Calculated properties

formula	space group	case	method	remark	result	experimental value
Cu2Cd2Ca3As4	P-3m1	-	r²SCAN	-	volume 21.7 Å³/atom	-
Sn3ZrS7Se	P3m1	[11-20]–[1-100] shear strain: +2.25%	rVV10	-	calculated band gap 0.48 eV	-
Sc2Co4BCSi2	Amm2	-	HISS	-	volume 11.0 Å³/atom	-
GaAl3Sb3P	R3m	-	HSE06	-	calculated band gap 1.03 eV	-
MnCd2Se3	P63mc	lattice fixed to that of Cd2MnS3	r²SCAN	without LO-TO splitting	highest zone-center phonon 274 cm-1	-
Ga4InAs2Sb3	Imm2	biaxial ε∥ = +2%, (001) plane	HSE06	-	calculated band gap 0.35 eV	-
cuprite Cu2O	-	biaxial ε∥ = +3%, (110) plane	r²SCAN	-	density 6.182 g/cm³; mean distance to the nearest neighbour 1.844 Å; shortest distance from O to its first shell of neighbours 1.841 Å; longest distance from O to its first shell of neighbours 1.850 Å; strain normal to the (110) plane -5.338 %	unstrained Cu2O (Pn-3m): density = 6 g/cm³ (293 to 298 K)
Si2Sn	P4/nmm	-	r²SCAN	-	calculated band gap 0.00 eV	-
YSi2TaS8	I-4m2	-	GGA-PBEsol	-	bulk modulus 86 GPa	-
SnGeSi4	P3m1	P = 2 GPa	r2SCAN+rVV10	-	volume 22.1 Å³/atom	-
Ca3GeO5	P-43m	lattice fixed to that of Sr3GeO5	r²SCAN	-	mean distance to the nearest neighbour 2.122 Å; mean distance from the Ca site to its 6 nearest neighbours 2.561 Å	-
SiGeO4	Cc	+1.6% biaxial strain in the (001) plane, other dimensions held	PBEsol+D3	-	calculated band gap 4.70 eV	-
PbSnGe4S2Te4	Cm	ε_biax = +3% in the (001) plane, all other strains zero	HSE06	-	calculated band gap 0.86 eV	-
CuLaOS	P4/nmm	-	mTASK	-	calculated smallest direct gap 2.560 eV	band gap = 3.1 eV (298 K)
ordered Cs1.5K0.5Te	P-4m2	-	HSE06	-	calculated smallest direct gap 2.592 eV	-
Al3InP2Sb2	Cmm2	-	LDA	-	calculated band gap 0.48 eV	-
Au4Nb	I4/m	-	PET-OMat-S (machine-learned potential)	-	bulk modulus 148 GPa	-
Al4Ru5W	P4/mmm	-	GGA-PBEsol	-	elastic constant C33 349.3 GPa; elastic constant C44 136.5 GPa; Poisson's ratio (Hill average) 0.294; longitudinal speed of sound in a polycrystal 6.261 km/s; transverse speed of sound in a polycrystal 3.381 km/s; elastic Debye temperature 472.3 K	-
ordered Sn0.625Si0.375	Amm2	-	LDA	-	volume 27.4 Å³/atom	-
alpha-SnS	Pnma	-2.25% uniaxial strain along [010]	LDA	doubtful: it relaxed to a cell whose proportions differ from the given one's by over 8%	volume 22.8 Å³/atom	unstrained SnS (Pnma): volume = 24.19 Å³/atom (diffraction)
HfSr2S4	Pbam	-	PET-OMAD-S (machine-learned potential)	-	shear modulus (Hill average) 31.26 GPa; Young's modulus (Hill average) 79.35 GPa; Poisson's ratio (Hill average) 0.269; longitudinal speed of sound in a polycrystal 4.565 km/s; transverse speed of sound in a polycrystal 2.565 km/s; elastic Debye temperature 294.3 K	-
FeCo2Sb	I4/mmm	-	HSE12s	doubtful: the cell isn't fully relaxed	volume 14.3 Å³/atom	-
Be3Zn3S5Se	P3m1	-	r²SCAN	-	density 3.661 g/cm³; mean distance to the nearest neighbour 2.200 Å; lattice constant a 3.657 Å; lattice constant c 18.11 Å; mean distance from the Be site to its 4 nearest neighbours 2.190 Å	-
Pd3Cu2In	P-6m2	-	r²SCAN	-	density 10.28 g/cm³; mean distance to the nearest neighbour 2.656 Å; lattice constant a 2.838 Å; lattice constant c 12.99 Å; mean distance from the Pd site to its 12 nearest neighbours 2.781 Å	-
InSnSeS	R3m	-	BEEF-vdW	-	formation energy -0.36 eV/atom	-
Sn2Ca4Se7S	Pm	-	r²SCAN	-	electron effective mass 0.30 m_e	-
Ba2CuSi	R3m	-	GGA-PBEsol	-	resistivity at 300 K 74.3 μΩ cm	-
AgPtEuGe2	I-4m2	-	GGA-PBEsol	not the ground state	elastic constant C13 87.04 GPa; elastic constant C33 157.2 GPa; elastic constant C44 43.52 GPa; largest spin moment on one atom 6.727 μB; Poisson's ratio (Hill average) 0.338; longitudinal speed of sound in a polycrystal 3.759 km/s	-
Cu2Y2Mg2As3P	Cm	-	r²SCAN	-	formation energy -1.00 eV/atom	-
ZnBaO2	Cmcm	-	HSE06	-	calculated smallest direct gap 3.873 eV	-
B2 AlCo	-	-	TM	-	density of states within about 0.2 eV of the Fermi level 0.424 states/eV per atom; mean Fermi velocity 3.068 10⁵ m/s	-
IrLiAs2O6	R3	-	MACE-MPA-0 (machine-learned potential)	doubtful: it relaxed to a cell whose proportions differ from the given one's by over 8%	bulk modulus 28 GPa	-